AuLaSSrTe<sub>2</sub> in #63, -0.8% equibiaxial strain in (001) / HISS / calculated band gap: 1.6 eV
NbO<sub>7</sub>Y<sub>3</sub> in #63 / r²SCAN (remark: without LO-TO splitting) / highest zone-center phonon frequency: 905 cm⁻¹
TaPd2 in Cmcm, +1.6% biaxial strain in the (001) plane, other dimensions held / r2SCAN-L (remark: doubtful) / energy relative to the unstrained cell: 11.88 meV/atom / mean in-plane stress, positive in tension: 7.238 GPa
AsIn<sub>4</sub>N<sub>2</sub>P in #82 / HSE / volume: 20 Å³ per atom
TiAl2 in Cmmm / GGA-PBEsol / volume: 16 Å³ per atom [measured: volume = 16.09 Å³/atom (diffraction)]
zinc diarsenide in #33 / r2SCAN+rVV10 / volume: 23 Å³ per atom [measured: ZnAs2 (P21/c): volume = 23.29 Å³/atom (diffraction)]
Ga<sub>2</sub>SSe<sub>2</sub> in #44, -1% equibiaxial strain in (001) / GGA-PBEsol / volume: 23 Å³ per atom
ZrCl4 in I-42m, at 8 GPa / HSE06+D3 (remark: without LO-TO splitting) / highest zone-center phonon frequency: 441 cm⁻¹
rutile germanium oxide in #136 / HSE / volume: 9 Å³ per atom [measured: volume = 9.21 Å³/atom (diffraction)]
AlInP<sub>2</sub> in #115, +2% equibiaxial strain in (001) / r²SCAN / energy relative to the unstrained cell: 6.315 meV/atom / mean in-plane stress, positive in tension: 2.175 GPa
Pb4ZnS5 in I-4m2 / GGA-PBEsol (remark: without LO-TO splitting) / highest zone-center phonon frequency: 258 cm⁻¹
Ga<sub>4</sub>S<sub>5</sub>Se<sub>3</sub> in #1, +1.2% equibiaxial strain in (001) / PET-OMat-S (machine-learned potential) / volume: 26 Å³ per atom
Ta2PtPd in Cmmm, +1.5% biaxial strain in the (001) plane / GGA-PBEsol (remark: without LO-TO splitting) / highest zone-center phonon frequency: 188 cm⁻¹
defect chalcopyrite cadmium thiogallate in #82 / GGA-PBEsol (remark: without LO-TO splitting) / highest zone-center phonon frequency: 359 cm⁻¹ [measured: highest zone-centre phonon = 363 cm⁻¹ (single crystal, room-temperature Raman)]
L12 MnNi<sub>3</sub>, fixed Ni<sub>3</sub>Pd cell / r²SCAN / net magnetic moment: 1.4 μB per atom [measured: unstrained MnNi3 (Cu3Au type, Pm-3m): saturation moment per atom = 1.1 μB (0 K, ordered)]
IrNiSi<sub>2</sub> in #26 / r²SCAN / density: 9.723 g/cm³ / mean distance to the nearest neighbour: 2.325 Å / lattice constant a: 3.291 Å / lattice constant b: 5.920 Å / lattice constant c: 5.384 Å / mean distance from the Ir site to its 6 nearest neighbours: 2.450 Å
Po<sub>3</sub>S<sub>4</sub>Se<sub>2</sub> in #1 / HSE06+D3(BJ) (remark: doubtful) / mean electron effective mass: 0.43 electron masses
Cd<sub>3</sub>Se<sub>4</sub>Zn in #38 / HSE / volume: 27 Å³ per atom
AlBaInPd in #160 / HSE / calculated band gap: 0.0 eV
MnPb<sub>2</sub> in #140, +4.5% shear deformation between [110] and [001] / r²SCAN / mean distance to the nearest neighbour: 2.980 Å / shortest distance from Pb to its first shell of neighbours: 2.963 Å / longest distance from Pb to its first shell of neighbours: 3.884 Å
KLiSO4 in F-43m / GGA-PBEsol / lowest optical phonon at the zone centre (negative if imaginary): -119.1 cm⁻¹ / mean electronic relative permittivity: 2.127 / long-wavelength refractive index (mean over directions): 1.459 / birefringence (extraordinary less ordinary index): 0.000 [measured: KLiSO4 (II, P63): size of the birefringence = 0.0006 (at 546.1 nm); KLiSO4 (hexagonal, P63): refractive index = 1.4717 (at 589 nm, along c)]
lithia in #225, -4.5% equibiaxial strain in (110) / LDA / energy relative to the unstrained cell: 23.33 meV/atom / mean in-plane stress, positive in tension: -11.81 GPa
Fe<sub>3</sub>Ge<sub>2</sub>Sn in #191, uniaxial [11-20] strain of -0.5% / GGA-PBEsol / density of states within about 0.2 eV of the Fermi level: 1.058 states/eV per atom / spin polarisation near the Fermi level: -65.37 % / largest spin moment on one atom: 1.236 μB / energy relative to the unstrained cell: 0.190 meV/atom / uniaxial stress, positive in tension: -0.865 GPa
Ag2VPO6 in C2/m, +2% biaxial strain in the (010) plane, other dimensions held / DD-r2SCANH / calculated band gap: 4.1 eV
bismuth oxysulfide in #58 / BEEF-vdW (remark: without LO-TO splitting) / highest zone-center phonon frequency: 510 cm⁻¹
Hf3VN4 in Pmm2 / r²SCAN / density of states within about 0.2 eV of the Fermi level: 0.452 states/eV per atom
InGa2Se2 in R3m / PET-OMat-S (machine-learned potential) (remark: without LO-TO splitting) / highest zone-center phonon frequency: 158 cm⁻¹
Cd<sub>4</sub>MgS<sub>2</sub>Te<sub>3</sub> in #160 / r²SCAN / lowest optical phonon at the zone centre (negative if imaginary): 22.32 cm⁻¹
MgO<sub>4</sub>S<sub>4</sub>Zn<sub>7</sub> in #8 / SevenNet-l3i5 (machine-learned potential) / bulk modulus: 87 GPa
Z-phase CrNTa in #129, +1.5% equibiaxial strain in (001) / MACE-MPA-0 (machine-learned potential) / energy relative to the unstrained cell: 7.856 meV/atom / mean in-plane stress, positive in tension: 7.302 GPa
magnesium metatitanate in #62, fixed MgSiO<sub>3</sub> cell / r²SCAN (remark: without LO-TO splitting) / highest zone-center phonon frequency: 970 cm⁻¹ [measured: unstrained MgTiO3 (R-3): highest zone-centre phonon = 714 cm⁻¹ (powder, 293 K, Raman spectroscopy)]
Br<sub>2</sub>ClSrTl in #11 / r²SCAN / hole mass (harmonic mean over directions): 1.922 m_e / highest zone-centre vibration of the computed cell: 186.1 cm⁻¹